When Zr_Np in cubic NpAl2 in Fd-3m (1 in 8) is calculated with GGA-PBEsol, the DOS near EF (about ±0.4 eV) is 1.772 states/eV per atom, the spin polarization near the Fermi level is 66.13 %, the net spin magnetization integrated over the cell is 29.44 μ_B and the maximum local spin moment is 3.825 μ_B.
We ran MS-PBEl on Sb_Mg (11-fold site) in β′-Mg9Si5 (1 in 18) and found that its DOS near EF (about ±0.4 eV) is 0.141 states/eV per atom.
When Ni3Sn-type La3Al(0001) surface (8.1 Å film) is calculated with LDA, the DOS near EF (about ±0.2 eV) is 1.295 states/eV per atom.
We ran r2SCAN+SOC on a neutral Ca-on-La antisite in CaLaPt4 in F-43m (24-atom cell, from the pure elements) and found that its formation energy E_f is 0.59 eV.
We ran PBEsol+DMFT on trigonal Mn2PtNi9 in P-3m1 and found that its largest persistent d-electron local moment in the paramagnet is 3.554 μ_B and its maximum equal-time d-shell moment is 3.708 μ_B.
We ran r2SCAN0 on neutral O_i in rhombohedral LiAgPb2Cl6 in R3 (40-atom cell) and found that its calculated widest band gap in the vicinity of the Fermi level is 5.120 eV and its calculated energy gap between occupied and unoccupied states is 5.120 eV.
When monoclinic Bi2Se3O10 in C2/c is calculated with HSE, the calculated widest band gap in the vicinity of the Fermi level is 5.108 eV and the calculated energy gap between occupied and unoccupied states is 5.108 eV.
We ran r2SCAN+SOC on neutral v_Zn in monoclinic Hg3ZnSe2Te2 in Pm (32-atom cell, from the pure elements) (remark: doubtful: it includes the strain energy of another functional's geometry) and found that its formation energy E_f is 1.83 eV.
We ran HISS on monoclinic Ga4AlN3P2(100) surface in C2 (3.8 Å film) and found that its calculated smallest direct gap is 0.578 eV.
When rhombohedral LaOH(11-20) surface in R-3m (4.0 Å film) is calculated with GGA-PBEsol, the surface energy is 0.80 J/m².
When Si substituting for Hg in stannite Cu2HgGeS4 in I-42m (1 in 4) is calculated with TM (remark: doubtful: the moment doesn't fit the electron count, so bands are partly filled on this k-mesh), the net spin magnetization integrated over the cell is 0.665 μ_B and the maximum local spin moment is 0.066 μ_B.
When 3R-gallium selenide is calculated with HSE06+D3(BJ), the calculated widest band gap in the vicinity of the Fermi level is 1.858 eV and the calculated energy gap between occupied and unoccupied states is 1.858 eV. In the lab, it shows a band gap of 2.01 eV (295 K, photoluminescence peak).
When tetragonal Mn2Co3Ni3 in P4mm is calculated with GGA-PBEsol (remark: doubtful), the DOS near EF (about ±0.4 eV) is 1.257 states/eV per atom, the spin polarization near the Fermi level is 47.48 % and the maximum local spin moment is 2.840 μ_B.
When neutral As_i in triclinic In2Al2AsSb3 in P1 (32-atom cell, from the pure elements) is calculated with GGA-PBEsol, the formation energy E_f is 1.70 eV.
We ran MACE-MPA-0+D3(BJ) (machine-learned potential) on a neutral Se interstitial in Cd5SSeTe3 in Cm (30-atom cell, from the pure elements) and found that its formation energy E_f is 0.74 eV.
When a neutral Pd interstitial in PdZrMoSe6 in Cm (27-atom cell, from the pure elements) is calculated with r²SCAN (remark: doubtful: it includes the strain energy of another functional's geometry), the formation energy E_f is -0.01 eV.
When L21 TiPd2In is calculated with optB88-vdW (remark: doubtful: it includes the strain energy of another functional's geometry), the formation enthalpy is -0.53 eV atom⁻¹.
We ran r²SCAN on Ga_Ge in monoclinic copper germanium telluride (Cu2GeTe3) in Cc (1 in 6) and found that its lattice constant a is 7.311 Å, its cell length b is 12.68 Å, its cell length c is 7.336 Å, its mean distance between the dopant and its 4 nearest neighbours is 2.645 Å and its per-atom volume change ΔV/V0 is -0.401 %.
When Re_Hf in tetragonal hafnia (HfO2) in P42/nmc (1 in 16) is calculated with GGA-PBEsol, the calculated energy gap between occupied and unoccupied states is 0.000 eV.
We ran PET-MAD-S 1.6 (machine-learned potential) on trigonal Mg4Rh2Ag3(10-10) surface in P-3m1 (3.8 Å film) and found that its surface energy is 1.38 J/m².
We ran r2SCAN+SOC on tetragonal Ti4NbRu5(110) surface in P4/mmm (8.7 Å film) (remark: doubtful: it includes the strain energy of another functional's geometry) and found that its surface energy is 2.63 J/m².
When rhombohedral K4HgP2 in R-3m is calculated with r²SCAN, the lattice constant a is 5.654 Å, the cell length c is 27.13 Å, the density is 2.778 g/cm3, the mean nearest-neighbor separation is 2.913 Å and the shortest nearest-neighbor distance is 2.395 Å. Measurements on it find a = 5.671, c = 26.977 Å (diffraction).
We ran HISS on monoclinic HgPtCl6 in C2/m and found that its calculated band gap is 3.21 eV.
When neutral v_Pt (site 3 of 3) in tetragonal Pt5Pd in P4/mmm (24-atom cell, Pt-rich) is calculated with HSE (remark: doubtful: it includes the strain energy of another functional's geometry), the formation energy E_f is 0.82 eV.